Simulation summary

compound, symmetry, system, method, remark, result, observed
Sr2RuGa, R3m, at 4.5 GPa, HSE06, -, mean atomic volume 29 Å^3/atom, -
rhombohedral Nb3WNi2Al6, "R3m, #160", -, PET-OMat-S (machine-learned potential), -, mean atomic volume 15 Å^3/atom, -
AlB6N4P3, R3m, "+3% biaxial strain in the (0001) plane, other dimensions held", r²SCAN, -, avg. NN distance rNN 1.694 Å; minimum first-shell distance around B 1.524 Å; largest B–ligand distance in the first coordination shell 1.960 Å, -
rhombohedral LaTlS2, "R-3m, #166", -, PET-MAD-S 1.6 (machine-learned potential), -, C44 20.00 GPa; Poisson's ratio (Hill) 0.302; polycrystalline longitudinal elastic wave velocity vl 3.373 km s⁻¹; polycrystalline transverse sound velocity 1.797 km s⁻¹; θD from elastic constants 193.8 K, -
rhombohedral Ir3RhP4S4, "R3, #146", -, WC, doubtful: it includes the strain energy of another functional's geometry, formation energy -0.8 eV atom⁻¹, -
monoclinic CsNa2SbSeS3, "Cm, #8", -, PBEsol, -, εs 8, -
rhombohedral Hf2NbSe6, "R-3, #148", -, HSE06+D3(BJ), -, min. optical phonon freq. at Γ (imag. as negative) 74.55 1/cm, -
tetragonal MgCd2STe2, "I-4m2, #119", -, PBEsol, -, unit-cell edge length a 4.431 Å; cell parameter along the c axis 18.66 Å; density 4.863 g/cm^3; avg. NN distance rNN 2.671 Å, -
HgAl4Sb4S, R3m, -, WC, -, hole effective mass (harmonic mean over directions) 0.168 mₑ, -
tetragonal LuRh2PtB, "P4/mmm, #123", -, PBEsol, -, mean atomic volume 14 Å^3/atom, -
orthorhombic Hg4ZnS4Te, "Imm2, #44", -, HSE06, -, mean atomic volume 26 Å^3/atom, -
HfTiPdCu, P4mm, -, PBEsol, -, electronic density of states near the Fermi level (within about 0.2 eV) 0.546 states/eV per atom; ⟨vF⟩ 3.762 10⁵ m/s; G_Hill 66.20 GPa; Young's modulus E in the Hill approximation 173.4 GPa; C11 201.7 GPa; C12 125.2 GPa, -
rhombohedral CaCdO2, "R-3m, #166", -, mBJ, -, CBM effective mass 0.41 mₑ, -
CGe2Si5, I-42m, +1.5% shear strain between [110] and [001], HSE06, -, theoretical Eg (direct) 0.836 eV; strain energy 1.211 meV per atom; shear stress component 1.468 GPa, -
rhombohedral In3Ga2B2Bi7, "R3m, #160", -, PBEsol, -, mean atomic volume 31 Å^3/atom, -
trigonal LiSrZnF6, "P312, #149", +1.5% biaxial (0001) strain at constant perpendicular cell length, HSE06, -, theoretical bandgap energy 0.0 eV, -
tetragonal aluminum arsenide (AlAs), "P4_2/mnm, #136", -, GFN1-xTB (tight binding), -, mean atomic volume 23 Å^3/atom, AlAs (F-43m): volume 22.67 Å³/atom (diffraction)
rhombohedral HfZrCrMo3, "R3m, #160", -, PET-OMat-S (machine-learned potential), -, min. optical phonon freq. at Γ (imag. as negative) 133.0 1/cm, -
orthorhombic SrIrGe3, "Fmm2, #42", -, HSE06, -, electronic density of states near the Fermi level (within about 0.4 eV) 0.307 states/eV per atom, -
monoclinic CdZn2SeTe2, "P2, #3", -, HSE06, -, min. optical phonon freq. at Γ (imag. as negative) 31.20 1/cm, -
Zr3Sc3Ru2Rh4, I4/mmm, -, PBEsol, -, formation energy -0.8 eV atom⁻¹, -
monoclinic InPS2Se2, "C2, #5", -, LDA, -, formation energy -0.4 eV atom⁻¹, -
hexagonal LaPtP, "P-6m2, #187", -, PBEsol, -, formation energy -1.4 eV atom⁻¹, -
trigonal Ru4S3OCl4, "P3m1, #156", -, r2SCAN+rVV10, doubtful, G_Hill 20.57 GPa; Young's modulus E in the Hill approximation 53.56 GPa; C11 139.9 GPa; C12 66.43 GPa; C13 16.67 GPa; C33 36.52 GPa, -
tetragonal ordered Sn0.5Ge0.5O, "P4mm, #99", "biaxial ε∥ = -1.5%, (001) plane", rVV10, -, unit-cell edge length a 3.720 Å; cell parameter along the c axis 4.765 Å; density 5.625 g/cm^3; avg. NN distance rNN 2.148 Å; minimum first-shell distance around Sn 2.236 Å; largest Sn–ligand distance in the first coordination shell 2.236 Å, -
In2Ge2O7, Fd-3m, -, r2SCAN+D3(BJ), -, theoretical bandgap energy 2.1 eV, In2Ge2O7 (C2/m): band gap 4.43 eV
half-Heusler TiIrSb, F-43m, -2.4% uniaxial strain along [110], AM05, -, theoretical Eg (direct) 1.617 eV, "unstrained TiIrSb (F-43m): smallest direct gap 2.4 eV (powder, diffuse reflectance)"
hexagonal Y3PdAl3Si2, "P-62m, #189", -, r2SCAN+SOC, -, mean atomic volume 19 Å^3/atom, -
Y4Ti4Ga3Ge, I4mm, -, r²SCAN, doubtful, mean atomic volume 22 Å^3/atom, -
tetragonal HfTi4NbN6, "P4/mmm, #123", -, r2SCAN+SOC, doubtful: it includes the strain energy of another functional's geometry, formation energy -1.8 eV atom⁻¹, -
tetragonal CsRbLi2Te2, "P4mm, #99", -, PET-OMAD-S (machine-learned potential), -, mean atomic volume 33 Å^3/atom, -
tetragonal ordered Mg0.5Zn0.5Te, "I-42d, #122", "biaxial ε∥ = -0.5%, (110) plane", PBEsol, -, "strain energy 0.330 meV per atom; average in-plane normal stress (+ tensile, − compressive) -0.345 GPa", -